## NiTi2 in Fm-3m, on the lattice of NiCu2
DFT-PBE results
calculated band gap: 0.00 eV

## K2CuP in Cmcm, orthorhombic
PBEsol+D3(BJ) results
calculated band gap: 1.18 eV

## α-Zr in P63/mmc, +2.25% shear strain between [0001] and [1-100]
DFT-r2SCAN results
calculated band gap: 0.00 eV
lab value: unstrained Zr (P63/mmc): band gap 0 eV (a metal, no gap)

## ordered MgS0.25Se0.75 in Pm, monoclinic
DFT-r2SCAN results
calculated band gap: 3.48 eV

## Janus SnSSe in P3m1, +1.5% biaxial strain in the (0001) plane
DFT (LDA) results
calculated band gap: 0.42 eV
lab value: SnSSe (alloy, P-3m1): band gap 1.59 eV (nanostructure, diffuse reflectance)

## B4N3P in Cm, monoclinic, (001) biaxial strain, ε = +1.5%
GW (G0W0 from PBE) results
calculated band gap: 2.63 eV

## Pb2ZrTiO6 in P4mm
PBEsol0 results
calculated band gap: 3.61 eV

## Al3P2Sb in P3m1
DFT-HSE06 results
calculated band gap: 0.75 eV

## InGa3Sb4 in P-43m
B3LYP results
remark: doubtful: the run may have ended in a false, metastable or unconverged electronic or spin state
calculated band gap: 0.63 eV
lab value: Ga0.75In0.25Sb (alloy, F-43m): band gap 0.5 eV (polycrystal, 300 K, electrical and optical)

## NbMo2HfS8 in P-6m2, hexagonal
vdW-DF-cx results
calculated band gap: 0.00 eV

## MoTaS2Se2 in P3m1, trigonal
DFT (LDA) results
calculated band gap: 0.00 eV

## ordered Ga0.75Al0.25N in P-43m, cubic
DFT (LDA) results
calculated band gap: 2.37 eV
lab value: Ga0.75Al0.25N (alloy, amorphous): optical gap 4.1 eV (film, from transmission cutoff near 300 nm, UV-visible transmission)

## Pd5B in I4/mmm, tetragonal, [110] axis strained uniaxially by +1.2%
WC results
calculated band gap: 0.00 eV

## K2NaBiF6 in P4/mmm, tetragonal
HSE06@PBE results
calculated band gap: 4.50 eV

## C54 titanium disilicide, +3% biaxial strain parallel to (001), zero out-of-plane strain
DFT-PBEsol results
calculated band gap: 0.00 eV
lab value: unstrained TiSi2 (face-centred orthorhombic, Fddd): band gap 0 eV (a metal, no gap)

## TiSiP2I2 in Pm, monoclinic, at 2 GPa
DFT-r2SCAN results
calculated band gap: 0.00 eV

## rutile titanium dioxide
LDA (VWN) results
calculated band gap: 1.83 eV
lab value: band gap 3.02 eV (rutile, direct)

## YInN2 in P21/m, +3% biaxial strain in the (010) plane, other dimensions held
DFT-r2SCAN results
calculated band gap: 0.73 eV

## Hf2CoNi3Si4 in C222, orthorhombic, -3% [100] uniaxial strain, lateral dimensions fixed
DFT-PBEsol results
calculated band gap: 0.00 eV

## ordered Ga0.6Al0.4N in I-4m2, tetragonal
DFT (LDA) results
calculated band gap: 2.30 eV
lab value: Ga0.6Al0.4N (alloy, wurtzite, P63mc): band gap 4.22 eV (film, 295 K, optical transmission)

## B4As3Sb in Cm, monoclinic, -3% biaxial strain parallel to (001), zero out-of-plane strain
GFN1-xTB (tight binding) results
calculated band gap: 0.58 eV

## ordered Mg0.5Zn0.5O in P4/mmm, tetragonal, [100] axis strained uniaxially by -3%
GW (G0W0 from PBE) results
calculated band gap: 3.48 eV
lab value: Mg0.5Zn0.5O (alloy): band gap 4.5 eV (film, metastable solid solution)

## ZnSnPbCl6 in P312
HSE03 results
calculated band gap: 2.25 eV

## orthorhombic silicon disulfide
DFT-r2SCAN results
calculated band gap: 2.96 eV